First-principles data

perovskite RbMnF₃ (space group Pm3̄m) / MACE-MPA-0 (machine-learned potential) (remark: not the ground state) / shear modulus (Hill average) 30.66 GPa / Young's modulus (Hill average) 77.45 GPa / elastic constant C11 94.11 GPa / elastic constant C12 34.66 GPa / elastic constant C44 31.30 GPa / Poisson's ratio (Hill average) 0.263 [measured: shear modulus = 34.1 GPa (cubic perovskite, 295 K, Hill average of single-crystal elastic constants, ultrasonic pulse), C11 = 117 GPa (single crystal, 298 K, adiabatic), C12 = 42.1 GPa (single crystal, 298 K, adiabatic), C44 = 31.93 GPa (300 K, continuous-wave ultrasonic transmission), Poisson's ratio = 0.283 (cubic perovskite, 295 K, Hill average of single-crystal elastic constants, ultrasonic pulse)]
WVN₂ (space group P3̄m1) / SevenNet-0 (machine-learned potential) / shear modulus (Hill average) 136.4 GPa / Young's modulus (Hill average) 364.7 GPa / elastic constant C11 570.9 GPa / elastic constant C12 336.2 GPa / elastic constant C13 212.5 GPa / elastic constant C33 697.9 GPa
LiCaP (space group P-62m) / PET-OMat-S (machine-learned potential) / shear modulus (Hill average) 38.37 GPa / Young's modulus (Hill average) 91.43 GPa / elastic constant C11 88.63 GPa / elastic constant C12 25.96 GPa / elastic constant C13 25.77 GPa / elastic constant C33 114.9 GPa
Ti₃TaCo₈ (space group R3m) / EAM (force field) / shear modulus (Hill average) 68.90 GPa / Young's modulus (Hill average) 182.0 GPa / elastic constant C11 268.7 GPa / elastic constant C12 124.4 GPa / elastic constant C13 115.4 GPa / elastic constant C33 277.7 GPa
ordered Sc₀.₈Ga₀.₂N (space group R3̄m) / PET-MAD-S 1.6 (machine-learned potential) / shear modulus (Hill average) 137.3 GPa / Young's modulus (Hill average) 338.8 GPa / elastic constant C11 427.5 GPa / elastic constant C12 123.1 GPa / elastic constant C13 94.62 GPa / elastic constant C33 431.6 GPa
Ge5HfN8 (space group F-43m) / SevenNet-0 (machine-learned potential) / shear modulus (Hill average) 79.98 GPa / Young's modulus (Hill average) 214.7 GPa / elastic constant C11 294.3 GPa / elastic constant C12 193.2 GPa / elastic constant C44 108.7 GPa
CdHgSTe (space group R3m) / DFT-PBE (remark: doubtful) / shear modulus (Hill average) 12.41 GPa / Young's modulus (Hill average) 33.70 GPa / elastic constant C11 58.67 GPa / elastic constant C12 30.39 GPa / elastic constant C13 26.88 GPa / elastic constant C33 69.72 GPa
In₂GaAlSb₄ (space group R3m) / DFT-PBE / shear modulus (Hill average) 22.68 GPa / Young's modulus (Hill average) 57.46 GPa / elastic constant C11 74.17 GPa / elastic constant C12 26.51 GPa / elastic constant C13 21.58 GPa / elastic constant C33 81.71 GPa
MgIn₂S₂Se₂ (space group C2) / PET-OMat-S (machine-learned potential) / shear modulus (Hill average) 14.03 GPa / Young's modulus (Hill average) 35.73 GPa
HfSn₃S₇Se (space group P3m1) / PET-MAD-S 1.6+D3(BJ) (machine-learned potential) / shear modulus (Hill average) 21.13 GPa / Young's modulus (Hill average) 53.17 GPa / elastic constant C11 128.5 GPa / elastic constant C12 39.86 GPa / elastic constant C13 11.16 GPa / elastic constant C33 31.88 GPa
ordered SnS₀.₅Se₁.₅ (space group P3m1) / MACE-MPA-0+D3(BJ) (machine-learned potential) / shear modulus (Hill average) 17.77 GPa / Young's modulus (Hill average) 44.67 GPa / elastic constant C11 98.27 GPa / elastic constant C12 33.33 GPa / elastic constant C13 8.56 GPa / elastic constant C33 31.21 GPa
AlNbO₄ (space group I4̄m2) / SevenNet-l3i5 (machine-learned potential) / shear modulus (Hill average) 57.74 GPa / Young's modulus (Hill average) 155.6 GPa / elastic constant C11 304.6 GPa / elastic constant C12 115.9 GPa / elastic constant C13 124.9 GPa / elastic constant C33 212.2 GPa
YTiO₃ (space group Pm3̄m) / MACE-MPA-0 (machine-learned potential) / shear modulus (Hill average) 81.77 GPa / Young's modulus (Hill average) 217.6 GPa / elastic constant C11 375.8 GPa / elastic constant C12 133.5 GPa / elastic constant C44 62.56 GPa / Poisson's ratio (Hill average) 0.331
Li₂MnFeO₄ (space group P2) / PET-OMat-S (machine-learned potential) / shear modulus (Hill average) 60.97 GPa / Young's modulus (Hill average) 154.8 GPa / Poisson's ratio (Hill average) 0.270 / longitudinal speed of sound in a polycrystal 6.836 km/s / transverse speed of sound in a polycrystal 3.839 km/s / elastic Debye temperature 601.2 K
Mg₅LaY₄ (space group P4/mmm) / PET-OMAD-S (machine-learned potential) / shear modulus (Hill average) 18.13 GPa / Young's modulus (Hill average) 47.06 GPa / elastic constant C11 46.99 GPa / elastic constant C12 34.13 GPa / elastic constant C13 35.36 GPa / elastic constant C33 45.84 GPa
Ni₂InSb (space group P4/mmm) / PET-OMat-S (machine-learned potential) / shear modulus (Hill average) 11.05 GPa / Young's modulus (Hill average) 32.01 GPa / elastic constant C11 115.4 GPa / elastic constant C12 100.9 GPa / elastic constant C13 95.76 GPa / elastic constant C33 125.5 GPa